DFT results

Sc5Ge3 (P63/mcm), +2.4% uniaxial strain along [1-100], other dimensions held; PBEsol; electronic density of states near the Fermi level (within about 0.4 eV) 0.702 states/eV per atom; ΔE vs. the undeformed cell 7.032 meV atom⁻¹; uniaxial stress (tension positive) 4.642 GPa
Al4 Cu1 Ru1 (C2/m), +3% uniaxial strain along [100], other dimensions held; r2SCAN (remark: doubtful); ΔE vs. the undeformed cell 9.701 meV atom⁻¹
TiPtGe (P4/nmm), +0.75% biaxial strain in the (001) plane; PBEsol; calculated band gap 0.00 eV
As1 C2 Hf4 Se1 (P6̄m2); r2SCAN; electronic density of states near the Fermi level (within about 0.2 eV) 0.312 states/eV per atom
hcp argon (P6₃/mmc); HSE06+D3; calculated band gap 10.20 eV [experiment: Ar (Fm-3m): band gap = 14.16 eV (limit of the j=3/2 exciton series)]
Pd3Se4 (C2/m), -1.5% uniaxial strain along [100]; r2SCAN; length of lattice vector a 12.66 Å; b 3.853 Å; c 6.410 Å; calculated density 7.686 g/cm³; nearest-neighbor distance averaged over all atoms 2.548 Å; minimum first-shell distance around Pd 2.533 Å
M-type lutetium tantalate (C2/c), +2% biaxial strain in the (100) plane, other dimensions held; PBEsol (remark: doubtful); effective mass of electrons 1.44 m_0
CsAu (Pm-3m), at 4 GPa; rev-vdW-DF2; hole effective mass m_h* harmonically averaged over directions 0.088 m_0
Ga6 Ni1 Sr1 (P4/mmm); MACE-MPA-0 (machine-learned potential); cell volume per atom 19.2 Å³/atom
YSc2GaN4 (Cm), on the lattice of YSc2InN4; r2SCAN; nearest-neighbor distance averaged over all atoms 2.179 Å; average of the 6 shortest interatomic distances from the Ga site 2.311 Å
Hf3 Si4 Ta4 Ti1 (Amm2), +2% biaxial strain in the (001) plane, other dimensions held; HSE06; electronic density of states near the Fermi level (within about 0.4 eV) 0.425 states/eV per atom; ΔE vs. the undeformed cell 17.37 meV atom⁻¹; mean biaxial stress (tension positive) 7.974 GPa
delta′-dititanium nitride; rSCAN (remark: doubtful: it includes the strain energy of another functional's geometry); formation energy -1.49 eV per atom [experiment: Ti2N (P42/mnm): formation enthalpy = -397.4 kJ/mol (handbook value quoted as experimental)]
Al1 Ni12 P3 (P4/mmm), at 6 GPa; r2SCAN+rVV10; electronic density of states near the Fermi level (within about 0.4 eV) 0.698 states/eV per atom
Cr1 Nb11 (Cmmm); PET-OMat-S (machine-learned potential); cell volume per atom 17.8 Å³/atom
Al1 Ir1 Li1 Nb1 (P4/nmm); PBEsol; cell volume per atom 14.8 Å³/atom
C8H6N2O2Se4 (P-1); rVV10; lowest Γ-point phonon frequency excluding acoustic modes (imaginary reported as negative) 31.81 cm⁻¹